Computed values

Calculations on the neutral In vacancy in hexagonal AlInO$_3$ (P6$_3$/mmc, hexagonal) (30-atom cell, chemical potentials of the pure elements) with DFT-LDA (remark: doubtful: it includes the strain energy of another functional's geometry) yield a defect formation energy of 9.26 eV. With PBE+D3(BJ), we obtain for a (11$\bar{2}$0) surface slab of CdSiAs$_2$ (cadmium silicon arsenide) (~8 Å thick, indexed on the ordered crystal's axes) an electron affinity χ of 4.52 eV. With optB88-vdW, we obtain for trigonal CGe$_4$Sn(11$\bar{2}$0) surface (P3m1, trigonal) (slab thickness = 5.9 Å) (remark: doubtful) a density of states within about 0.2 eV of the Fermi energy of 0.244 states/eV per atom. Calculations on α-titanium (P6$_3$/mmc, hexagonal) with r2SCAN meta-GGA yield a density of states within about 0.2 eV of the Fermi energy of 0.903 states/eV per atom and an average v$_F$ of 3.019 10⁵ m/s. As measured, MgO (Fm-3m) has an electron affinity of 1 eV. With HSE06@PBE, we obtain for the (001) surface of MgO (Fm-3m) (10.5 Å film) an electron affinity χ of 1.30 eV. With DFT (PBE), we obtain for marcasite chromium diantimonide(001) surface (slab thickness = 4.7 Å) (remark: not the ground state) a density of states within about 0.2 eV of the Fermi energy of 0.451 states/eV per atom, a spin polarization near E$_F$ of 44.96 % and a maximum atom-resolved spin moment of 4.127 Bohr magnetons. With revPBE, we obtain for indium monotelluride-II(001) surface (slab thickness = 9.4 Å) a density of states within about 0.2 eV of the Fermi energy of 0.457 states/eV per atom. Calculations on orthorhombic TaW$_6$(010) surface (Fmmm, orthorhombic) (slab thickness = 11.2 Å) with r2SCAN meta-GGA yield a mean nearest-neighbor separation of 2.709 Å, a vertical distance between the film's topmost and bottommost nuclei of 9.231 Å and a minimum atomic pair distance r$_{min}$ of 2.673 Å. With DFT (PBE), we obtain for tetragonal Cs$_2$PdBr$_4$ (cesium tetrabromopalladate(II)) (P4/mmm, tetragonal) a heat of formation of -1.32 eV per atom. Calculations on hexagonal Hf$_3$N$_6$TaW$_2$ (P$\bar{6}$, hexagonal) with SevenNet-0 (machine-learned potential) yield a bulk modulus B$_0$ of 232 GPa. Calculations on the neutral Mg vacancy in trigonal MgGeN$_2$ (magnesium germanium nitride) (P3m1, trigonal) (simulation box of 36 atoms) with DFT (PBEsol) yield a maximum atom-resolved spin moment of 0.383 Bohr magnetons. With r2SCAN meta-GGA, we obtain for the (010) surface of CdZnTe2 (Cm) (8.8 Å film) an electron affinity χ of 3.46 eV. With DFT (PBE), we obtain for the (010) surface of PbSnTe2 (C2/m) (9.2 Å film) an ionization energy of 4.52 eV. In the lab, Ag2S (P21/c) shows an electron affinity of 3.66 eV. With HSE06@PBE, we obtain for the (010) surface of Ag2S (Cmcm) (13.9 Å film) an electron affinity χ of 4.27 eV. Calculations on the neutral Si vacancy in α-cristobalite silica (P4$_1$2$_1$2, tetragonal) (simulation box of 24 atoms) with DFT (PBE) yield a total spin magnetic moment of the cell of 4 Bohr magnetons. When Cu (Fm-3m) is measured, the longitudinal speed of sound is 5.01 km/s (298 K), the transverse speed of sound is 2.27 km/s (approximate) and the Debye temperature is 343 K (compiled low-temperature limit). Calculations on Cu (Fm-3m) with PET-MAD-S 1.6 (machine-learned potential) yield a polycrystalline longitudinal elastic wave velocity v$_l$ of 4.554 km s⁻¹, a transverse sound velocity v$_t$ of the polycrystalline aggregate of 2.192 km s⁻¹ and a Debye temperature from elastic constants of 325.5 K. With DFT (PBEsol), we obtain for monoclinic Br$_2$ClSc (Pm, monoclinic) a mean bond length at the Sc site for 9-fold coordination of 2.929 Å. Calculations on an ultrathin sheet of monoclinic Br$_3$Cl$_3$Ti$_2$ (Cm, monoclinic) (1L) with PBE+D3(BJ) yield a maximum atom-resolved spin moment of 0.836 Bohr magnetons. Experiment gives ZrN (Fm-3m) a bulk modulus of 248 GPa. With PET-OMat-S (machine-learned potential), we obtain for cubic zirconium nitride a bulk modulus B$_0$ of 239 GPa. Calculations on monoclinic Au$_3$CuSn$_4$(100) surface (C2/m, monoclinic) (slab thickness = 5.4 Å) with r2SCAN meta-GGA (remark: doubtful) yield a density of states within about 0.2 eV of the Fermi energy of 0.460 states/eV per atom. Calculations on marcasite-type iron diselenide(010) surface (Pnnm, orthorhombic) (slab thickness = 8.7 Å) with DFT (PBEsol) (remark: doubtful) yield an electron work function of 5.03 eV. Calculations on tetragonal P$_2$SSe$_2$Y$_4$ (P$\bar{4}$2m, tetragonal) with DFT (PBE) yield a theoretical density of 3.593 g cm⁻³, a mean nearest-neighbor separation of 2.727 Å, an a-axis length of 6.553 Å, a lattice parameter c of 6.540 Å, a mean bond length at the Se site for 4-fold coordination of 2.810 Å and a mean bond length at the S site for 4-fold coordination of 2.708 Å. With optB88-vdW, we obtain for monoclinic HfS$_8$TaZr$_2$ (P2, monoclinic) (remark: doubtful) a density of states within about 0.4 eV of the Fermi energy of 0.283 states/eV per atom. As measured, bulk FeSi (ε, B20, P213) has a band gap of 0.06 eV. With r2SCAN meta-GGA, we obtain for the (001) surface plane of naquite (iron monosilicide) (slab thickness = 15.6 Å) (remark: doubtful) a calculated bandgap of 0.00 eV. With DFT (PBE), we obtain for the (100) surface of W3Ge2Si4 (Fmm2) (9.2 Å film) a mean nearest-neighbor separation of 2.551 Å, a vertical distance between the film's topmost and bottommost nuclei of 7.449 Å and a minimum atomic pair distance r$_{min}$ of 2.507 Å. Calculations on Na2NbSbO6 (R3) with DFT-LDA yield a calculated bandgap of 2.64 eV. Calculations on monoclinic GeSiSn$_2$(010) surface (Cm, monoclinic) (slab thickness = 5.5 Å) with r2SCAN+rVV10 (remark: doubtful: it includes the strain energy of another functional's geometry) yield a surface formation energy of 0.54 J/m2. Calculations on orthorhombic HfO$_4$W(100) surface (Pmn2$_1$, orthorhombic) (slab thickness = 4.6 Å) with r2SCAN meta-GGA yield an ionization energy of 2.61 eV. With GLLB-SC, we obtain for trigonal Cd$_3$Mg$_3$S$_3$SeTe$_2$ (P31m, trigonal) an effective mass of electrons of 0.20 m_e. Experiment gives bulk GaN (F-43m) a band gap of 3.28 eV. With HSE06@PBE, we obtain for zinc blende gallium nitride(110) surface (slab thickness = 9.6 Å) (remark: doubtful: the step to a band edge, which was taken from another method's bands, may not hold here) a calculated bandgap of 2.61 eV. Calculations on Ti substituting for V in ZnV2O6 (C2) (1 in 8) with DFT (PBE) yield a total spin magnetic moment of the cell of 1 Bohr magnetons and a maximum atom-resolved spin moment of 0.303 Bohr magnetons. With PBE+D3(BJ), we obtain for an ultrathin sheet of rhombohedral In$_2$SSe (R3m, rhombohedral) (2-layer stack) a cleavage energy of 0.31 J/m2.